According to WC, AlVHf (space group P4/nmm) (at the lattice parameters of HfVGa) has an average DOS within approximately ±0.2 eV of the Fermi level of 0.902 states/eV per atom.
At the r²SCAN+D3(BJ)-ATM level, MgLiRbSe2 (space group I-4m2) shows a mean electronic dielectric constant ε_∞ of 3.893, a direction-averaged n(0) of 1.973 and a refractive index difference n_e − n_o of -0.074.
At the LDA (VWN) level, VWS3Se (space group P3m1) shows an average DOS within approximately ±0.2 eV of the Fermi level of 0.515 states/eV per atom, a spin polarization around the Fermi energy of -18.07 % and a maximum local spin moment of 0.335 μB.
According to GGA-PBEsol, BiTlNa2IBr5 (space group P1) has a hole effective mass (harmonic mean over directions) of 0.849 m_0, a Voigt–Reuss–Hill shear modulus of 4.85 GPa, a Hill Young's modulus E_H of 13.18 GPa, a highest phonon frequency at q = 0 for the cell used in the calculation of 157.2 1/cm, an enthalpy of mixing ΔH_mix from the R3 end members Na2TlBiI6 and Na2TlBiBr6 of 5.000 meV atom⁻¹ and a Poisson's ratio (Hill) of 0.359.
According to HSE, SrMn2F6 (space group P-31m) has a V/N of 15.4 Å³/atom.
At the HSE level, Al4P3As (space group R3m) shows a theoretical minimum vertical band gap of 3.029 eV.
At the r²SCAN level, SrSi2-type BaSi2 ((111)-plane biaxial strain: +2%) shows a strain energy of 8.197 meV atom⁻¹ and a direction-averaged in-plane stress σ_ip (positive for tension) of 2.468 GPa.
At the HSE level, NaS (space group P-1) shows a theoretical minimum vertical band gap of 2.938 eV.
According to MACE-MPA-0 (machine-learned potential), FeB-type HfSi (space group Pnma) has a V/N of 17.0 Å³/atom. In experiments on it, the volume is 16.97 Å³/atom (diffraction).
At the BLYP level, IrPdO4 (space group Cmmm) (+2.25% biaxial strain in the (001) plane, other dimensions held) shows an average DOS within approximately ±0.2 eV of the Fermi level of 0.818 states/eV per atom, a spin polarization around the Fermi energy of 4.26 % and a maximum local spin moment of 0.125 μB.
At the SevenNet-0+D3(BJ) (machine-learned potential) level, In4Ca2SO7 (space group R3m) shows a bulk modulus of 99 GPa.
According to PET-OMat-S (machine-learned potential), Zn2HgMgS4 (space group R3m) has a bulk modulus of 59 GPa.